First-principles data

## LuInF$_6$ (space group Imma, #74)
r2SCAN results
net spin moment: 0.00 μB/atom

## Cs2CaOsO6 (space group Fm-3m)
PBE results
mean atomic volume: 16.2 Å³/atom

## CaIr$_2$B$_2$ (space group Fddd, #70)
r2SCAN results
ρ$_{calc}$: 10.12 g/cm³
energy relative to the most stable decomposition products: -107 meV per atom
cohesive energy: 6.52 eV atom⁻¹
D(E$_F$): 0.14 per eV per atom

## Tm$_2$Ir$_3$Cu (space group R$\bar{3}$m, #166)
PBEsol results
Hubbard-I f-to-conduction-band excitation energy: 4.4 eV

## PbSe (space group Cmcm)
a fit to the RPA's screening (on r2SCAN's bands) results
range-separation parameter μ: 1.19 Å⁻¹

## CaSc3SbTe4 (space group P21/m)
r2SCAN results
net spin moment: 0.00 μB/atom

## RbYS$_2$ (space group P6$_3$/mmc, #194)
r2SCAN+rVV10 results
mean atomic volume: 26.9 Å³/atom
experimental value: RbYS2 (R-3m): volume = 26.95 Å³/atom (302 K, diffraction)

## α-SnS (space group Pnma)
r2SCAN results
computed min. direct gap: 1.49 eV
experimental value: smallest direct gap = 1.28 eV (orthorhombic puckered-layer (Pmcn), 300 K, polarized reflection/transmission)